{"formula": "rhombohedral PdCoGe2Si2", "sg": "R-3m", "xc": "PBEsol", "cell volume per atom [Å³ per atom]": 15.1}
{"formula": "cubic nickel silver selenide Ni4AgSe8", "sg": "F-43m", "case": "under uniaxial strain of +1.6% in the [111] direction", "xc": "r²SCAN+rVV10", "cell volume per atom [Å³ per atom]": 20.0}
{"formula": "tetragonal Sc3Ga intermetallic", "sg": "I4/mmm", "xc": "SevenNet-0 (machine-learned potential)", "remark": "doubtful: it relaxed to a cell whose proportions differ from the given one's by over 8%", "lowest Γ-point phonon frequency excluding acoustic modes (imaginary reported as negative) [cm⁻¹]": 71.06}
{"formula": "rhombohedral AlGa5N4P2", "sg": "R3", "xc": "HSE06", "calculated band gap Eg [eV]": 1.39}
{"formula": "trigonal iron nickel germanide Fe2Ni3Ge", "sg": "P-3m1", "xc": "r2SCAN", "net spin moment [μB per atom]": 1.13}
{"formula": "orthorhombic Pt3Ni3Mg2 intermetallic", "sg": "Pmmm", "xc": "HSE06", "net spin moment [μB per atom]": 0.34}
{"formula": "rhombohedral BeNaKGeCl6", "sg": "R3", "xc": "r2SCAN", "electron band mass [mₑ]": 1.52}
{"formula": "InAl2P3", "sg": "C2/m", "case": "at 0.5 GPa", "xc": "TM", "remark": "doubtful", "electron band mass [mₑ]": 0.24}
{"formula": "tetragonal TiZnCd2 intermetallic", "sg": "P4/mmm", "xc": "HSE03", "remark": "doubtful: differences from other cells or methods may come from unequal k-meshes, smearings or other settings", "Hill shear modulus [GPa]": 20.52, "aggregate Young's modulus Y (VRH) [GPa]": 57.05, "elastic constant C11 [GPa]": 98.58, "elastic constant C12 [GPa]": 98.00, "elastic constant C13 [GPa]": 65.93, "elastic constant C33 [GPa]": 122.5}
{"formula": "PtAl2", "sg": "I4/mmm", "xc": "PBEsol", "E_f [eV/atom]": -0.72, "observed": "PtAl2 (Fm-3m): formation enthalpy = -252 kJ/mol, or -0.8706 eV/atom (quoted from the de Boer and Pretorius compilations)"}
{"formula": "tetragonal aluminum indium gallium nitride AlIn2GaN4", "sg": "I-4", "xc": "PET-OMat-S (machine-learned potential)", "cell volume per atom [Å³ per atom]": 13.4}
{"formula": "MnRuZn4", "sg": "Immm", "xc": "r2SCAN", "remark": "not the ground state", "compression modulus [GPa]": 135}
{"formula": "orthorhombic TiNiSi", "sg": "Pnma", "case": "+2% uniaxial strain along [100], other dimensions held", "xc": "OFR2", "DOS near EF (about ±0.4 eV) [states/eV per atom]": 0.532}
{"formula": "CsRbCu4As2", "sg": "Pmm2", "xc": "MACE-MPA-0 (machine-learned potential)", "lowest Γ-point phonon frequency excluding acoustic modes (imaginary reported as negative) [cm⁻¹]": 41.68}
{"formula": "Mg2Pt2ZnIn", "sg": "P-4m2", "xc": "MACE-MPA-0 (machine-learned potential)", "E_f [eV/atom]": -0.55}
{"formula": "CuGeNS", "sg": "R3m", "xc": "r2SCAN", "cell volume per atom [Å³ per atom]": 20.2}
{"formula": "beta-Pt3Nb", "case": "-1.2% biaxial strain parallel to (010)", "xc": "r2SCAN", "cell volume per atom [Å³ per atom]": 15.5, "observed": "unstrained Pt3Nb (P21/m): volume = 15.35 Å³/atom (diffraction)"}
{"formula": "monoclinic Cd2Ge3O8", "sg": "C2/m", "case": "under uniaxial strain of -2.4% in the [100] direction", "xc": "CHGNet 0.3.0 (machine-learned potential)", "strain energy per atom [meV/atom]": 2.432, "uniaxial stress (tension positive) [GPa]": -2.687}
{"formula": "Zr3PtPdNiCd3", "sg": "P-62m", "xc": "LAK", "DOS near EF (about ±0.4 eV) [states/eV per atom]": 0.696}
{"formula": "monoclinic niobium tungsten telluride NbW2Te6", "sg": "Cm", "xc": "HSE06", "DOS near EF (about ±0.2 eV) [states/eV per atom]": 0.378}
{"formula": "monoclinic tin fluoride SnF4", "sg": "C2/c", "case": "at 1 GPa", "xc": "HSE06+D3", "lowest Γ-point phonon frequency excluding acoustic modes (imaginary reported as negative) [cm⁻¹]": 122.7}
{"formula": "RbScTe2", "sg": "P63/mmc", "xc": "GW (G0W0@HSE06)", "calculated band gap Eg [eV]": 2.12}
{"formula": "cubic Mg6NAsBi2", "sg": "Fm-3m", "xc": "vdW-DF-C09", "remark": "doubtful: it includes the strain energy of another functional's geometry", "E_f [eV/atom]": -0.56}
{"formula": "rhombohedral magnesium nickel tin oxide MgNiSn2O6", "sg": "R3", "case": "AFM, alternating (10-11) planes", "xc": "r2SCAN", "max. atomic spin moment ms [μ_B]": 1.692, "relative energy E_rel (FM-initialized state taken as zero) [meV per Ni atom]": -0.39}